[DFT-PBEsol] Ge₃C₂ (Cm): calculated E_gap = 0.0 eV
[PBEsol+D3] SnPb5C2Ge4 (C2): calculated E_gap = 0.0 eV
[DFT-r2SCAN] Cd₃S₂Se (P3m1): calculated E_gap = 1.1 eV
[PBE0] ZnCdSSe (I212121): calculated E_gap = 2.7 eV [measured: Cd0.5Zn0.5S0.5Se0.5 (wurtzite, P63mc): band gap = 2.45 eV (film, 300 K, optical transmission)]
[DFT-PBEsol] WMoSi4 (C2/m), (100) surface, 8.1 Å film: calculated E_gap = 0.0 eV
[PBE0] tetragonal SrHfO₃: calculated E_gap = 6.3 eV [measured: SrHfO3 (cubic perovskite, Pm-3m): band gap = 6.1 eV]
[DFT-r2SCAN] Ni₄TiSi₃ (R3): calculated E_gap = 0.0 eV
[DFT (LDA)] WMoS4 (C2/m): calculated E_gap = 0.8 eV [measured: WMoS4 (alloy, P63/mmc): band gap = 1.4 eV (photoluminescence at ambient conditions)]
[HSE06@PBE] HfZrO4 (P21/m), (010) surface, 3.6 Å film: calculated E_gap = 5.6 eV
[DFT-HSE06] ordered BiSeI₀.₂₅Br₀.₇₅ (Pm): calculated E_gap = 2.2 eV
[rSCAN] IrPtCu₂Al₈ (P422): calculated E_gap = 0.0 eV
[DFT-r2SCAN] Hf₂VNbN₄ (Pmm2): calculated E_gap = 0.0 eV
[HSEsol] Y₂Sc₃N₅ (C2/m): calculated E_gap = 0.9 eV
[DFT-r2SCAN] In2SbAs (Cm), (010) surface, 13.4 Å film: calculated E_gap = 0.9 eV [measured: InAs0.50Sb0.50 (alloy, zinc blende, F-43m): band gap = 0.11 eV (film, 5 K, magneto-infrared transmission)]
[DFT-HSE06] CuPt-ordered InP₀.₅As₀.₅, (112̄0)-oriented surface, 6.3 Å thick film: calculated E_gap = 1.1 eV
[RPBE] cotunnite-type CaH₂, (010)-oriented surface, 7.1 Å thick film: calculated E_gap = 3.2 eV